DFT results

We ran PBEsol on Sc2InGaO6 (P-6m2) and found that its unit cell dimension a is 3.407 Å, its lattice parameter c is 11.84 Å, its volumetric mass density is 5.166 g/cc and its average nearest-neighbor distance is 2.028 Å.
When H2O (P4_2nm) (+3.6% uniaxial strain along [001], other dimensions held) is calculated with LDA, the strain-induced change in total energy is 1.054 meV per atom and the uniaxial normal stress (compression negative) is 2.096 GPa.
We ran PBEsol on ordered Mg0.25Zn0.75O (P3m1) (+2.4% biaxial strain in the (0001) plane) and found that its theoretical minimum direct band gap is 1.075 eV. As measured, Mg0.25Zn0.75O (alloy, wurtzite, P63mc) has a band gap of 3.8 eV (film, 300 K, optical absorption).
We ran PBEsol on defect chalcopyrite CdGa2Te4 and found that its volumetric mass density is 5.763 g/cc, its average nearest-neighbor distance is 2.659 Å, its unit cell dimension a is 6.103 Å, its lattice parameter c is 11.79 Å and its mean distance between the tellurium site and the 3 closest atoms is 2.696 Å. Experimentally, CdGa2Te4 (I-4) has a density of 5.77 g/cm³ (defect chalcopyrite) and a = 6.093, c = 11.81 Å (defect chalcopyrite, 298 K).
We ran PBE on PbSrTi2O6 (P4mm) (+3% uniaxial strain along [110]) and found that its volume per atom is 12.6 Å3/atom.
We ran PBEsol on Y2Sc3N5 (C2/m) (+1.5% biaxial strain in the (001) plane, other dimensions held) and found that its theoretical VBM–CBM gap is 0.00 eV.
We ran PBE on Ca2In2O5 (Ima2) and found that its softest optical mode frequency at q = 0 (negative if unstable) is 35.20 1/cm.
When CdMnS2 (P3m1) is calculated with PBE, the volume per atom is 24.1 Å3/atom.
When GaAl2N3 (P3m1) is calculated with HSE06@PBE, the theoretical minimum direct band gap is 4.075 eV. Experimentally, GaAl2N3 (alloy, P63mc) has a band gap of 4.87 eV (film, optical transmittance and reflectance).
When MgZn2O3 (P3m1) (-3% biaxial strain in the (10-10) plane) is calculated with rigid-ion Morse (force field), the volume per atom is 11.5 Å3/atom.
When Ti2PdZn (P4/mmm) is calculated with vdW-DF (remark: doubtful: it includes the strain energy of another functional's geometry), the E_form is -0.30 eV per atom.
We ran HSE06@PBE on γ-TeO2 (P2_12_12_1) (-1.5% biaxial strain in the (001) plane) and found that its theoretical minimum direct band gap is 4.383 eV. In the lab, unstrained TeO2 (alpha-TeO2 (paratellurite), P41212) shows a smallest direct gap of 3.79 eV (powder, diffuse reflectance spectroscopy).
We ran PBEsol on CoGe3Ni2Si3 (I-4m2) and found that its volume per atom is 13.8 Å3/atom.
When TaMoSe4 (P-6m2) (+1% uniaxial strain along [11-20]) is calculated with PBE+D3(BJ), the volume per atom is 20.7 Å3/atom.
We ran BLYP+D3(BJ) on 2H-SnS2 (P-3m1) (+1.6% biaxial strain in the (0001) plane) (remark: doubtful: it relaxed to a cell whose proportions differ from the given one's by over 8%) and found that its volume per atom is 22.7 Å3/atom.
When stumpflite (PtSb) (-2% biaxial strain in the (11-20) plane) is calculated with PET-OMAD-S (machine-learned potential) (remark: without LO-TO splitting), the highest Γ-point phonon frequency is 206 1/cm.
When Ta2NbRu3 (P4/mmm) is calculated with MACE-MPA-0 (machine-learned potential), the bulk modulus B is 205 GPa.
When rock-salt HfN (Fm-3m) is calculated with PBEsol, the average DOS within approximately ±0.2 eV of the Fermi level is 0.300 states/eV per atom, the mean Fermi speed is 11.00 10⁵ m/s and the energy relative to the P63/mmc phase is -28.46 meV per atom.
We ran HSE06@PBE on BPO4 (P21) (at 15 GPa) and found that its theoretical VBM–CBM gap is 9.53 eV.
When a sheet of Sb2SeTe2 (+0.75% uniaxial strain along a shortest lattice vector) is calculated with WC (remark: doubtful), the E_vac − E_VBM is 4.86 eV.
We ran PBEsol on Cd4MnSe5 (R3m) (at 2 GPa) and found that its average DOS within approximately ±0.2 eV of the Fermi level is 0.011 states/eV per atom and its maximum site-projected spin moment is 4.261 μ_B.
We ran revPBE+D3 on Cd2STe (P3m1) and found that its softest optical mode frequency at q = 0 (negative if unstable) is 26.85 1/cm.
We ran r2SCAN on ZrTa2C3 (P-3m1) (+2.4% uniaxial strain along [0001], other dimensions held) (remark: without LO-TO splitting) and found that its highest Γ-point phonon frequency is 635 1/cm.
When YInSc2Al2N6 (C2) (+0.8% uniaxial strain along [010]) is calculated with PET-OMAD-S (machine-learned potential), the strain-induced change in total energy is 0.706 meV per atom and the uniaxial normal stress (compression negative) is 2.604 GPa.
We ran PBEsol on hexagonal ZrRuAs and found that its volume per atom is 16.1 Å3/atom.
We ran PBEsol on NaBiHf2O6 (R3) and found that its bulk modulus B is 123 GPa.
We ran SCAN on VOF3 (P4_1) (remark: doubtful: it includes the strain energy of another functional's geometry) and found that its E_form is -2.85 eV per atom.
We ran LDA on Cu3Au-type HfRh3 and found that its bulk modulus B is 266 GPa.
When CdSnSeTe (P4/mmm) (on the lattice of PbSnSeTe) is calculated with PBEsol, the average nearest-neighbor distance is 3.094 Å and the mean distance between the cadmium site and the 6 closest atoms is 3.104 Å.
We ran PBE on AuAgSc2 (Fm-3m) and found that its average DOS within approximately ±0.2 eV of the Fermi level is 0.787 states/eV per atom and its mean Fermi speed is 4.114 10⁵ m/s.
When WMoGe2Si2 (P4mm) is calculated with LDA, the average DOS within approximately ±0.2 eV of the Fermi level is 0.154 states/eV per atom.
We ran r2SCAN on AgAuF4 (I4/mcm) (+2% biaxial strain in the (001) plane) and found that its unit cell dimension a is 5.818 Å, its volumetric mass density is 7.101 g/cc, its minimum first-shell coordination distance d_min of Ag is 2.501 Å, its longest Ag bond length in the first coordination shell is 2.501 Å and its lattice strain perpendicular to the (001) planes is -2.310 %. Experimentally, unstrained AgAuF4 (I4/mcm) has a = 5.791, c = 10.817 Å (synchrotron powder XRD).